DFT results

monoclinic MgHgSe$_{2}$ (#12) was studied in PBEsol (remark: without LO-TO splitting), where its maximum zone-center phonon frequency (no LO-TO splitting) equals 254 cm^-1.
Within LDA (VWN), monoclinic GaIn$_{3}$As$_{4}$ (#10) (at 6 GPa) is found to have a computed band-gap energy of 0.00 eV. Measurements on GaIn3As4 (alloy, F-43m) at ambient pressure find a band gap of 0.57 eV (13 K, photoluminescence).